Computed values

We ran DFT (PBEsol) on Al4 In1 Sb5 (#82) and found that its lowest optical-branch frequency at the BZ center (negative for an imaginary mode) is 62.86 1/cm. When O2 Sr1 Zn1 (#62) (at 4 GPa) is calculated with DFT (PBEsol) (remark: without LO-TO splitting), the highest Γ-point phonon frequency is 643 1/cm. We ran PBEsol+DMFT on NbAlCo4 (F-43m) and found that its highest long-lived on-site d-electron moment in the paramagnetic (PM) phase is 0.243 μB, its largest instantaneous d-shell magnetic moment is 1.743 μB and its mass enhancement m*/m is 1.460. We ran HSE06 hybrid DFT on Ba2 S1 Se1 (#123) (on the lattice of Sr2SSe) and found that its calculated direct band gap is 2.554 eV. When Ag1 F5 Rb2 (#123) is calculated with PBEsol+SOC, the DOS near EF (about ±0.2 eV) is 0.665 states/eV per atom. As measured, Al2 Ti1 (Cmmm) has a volume of 16.09 Å³/atom (diffraction). When Al2 Ti1 (#65) is calculated with AM05, the mean atomic volume is 15.6 Å3/atom. When BaSrY4O8 (F-43m) is calculated with r2SCAN meta-GGA, the mean atomic volume is 17.2 Å3/atom. When LuAlTa2O8 (P2/m) is calculated with r2SCAN meta-GGA, the lowest optical-branch frequency at the BZ center (negative for an imaginary mode) is 32.45 1/cm. When Bi1 Sb3 Se2 Te4 (#160) is calculated with r2SCAN+D3(BJ), the ΔHf is -0.23 eV/atom. We ran DFT (PBEsol) on Mg1 Pd2 Zr1 (#139) and found that its DOS near EF (about ±0.4 eV) is 0.655 states/eV per atom. We ran HSEsol on Au4 La1 (#139) and found that its calculated bandgap is 0.00 eV. When Au1 Cu2 Mg1 (#123) is calculated with DFT (PBEsol), the lowest optical-branch frequency at the BZ center (negative for an imaginary mode) is 116.5 1/cm, the ab-plane electron-phonon resistivity at 300 K is 4.157 μΩ-cm, the ρph(300 K) along c is 4.129 μΩ-cm, the λ is 0.229 and the electronic MFP λe (T = 300 K) is 20.16 nm.